First-principles data

With DFT-PBEsol, we obtain for NaSbS2 (space group C2/c, No. 15) a unit cell dimension a of 8.036 Å, a lattice constant b of 8.074 Å, a length of lattice vector c of 6.812 Å, a ρ_calc of 3.768 g/cc, an avg. NN distance rNN of 2.576 Å and a lattice parameter β (conventional cell) of 123.6 deg. In experiments on NaSbS2 (C2/c), a = 8.249, b = 8.278, c = 6.851 Å (monoclinic, powder XRD, on the paper's own axes). In experiments on NaSbS2 (β, NaCl type, high-temperature modification, Fm-3m), the density is 3.6 g/cm³ (X-ray density).
With MACE-MPA-0 (machine-learned potential), we obtain for YRhZn4 (space group F-43m) a bulk modulus K of 130 GPa.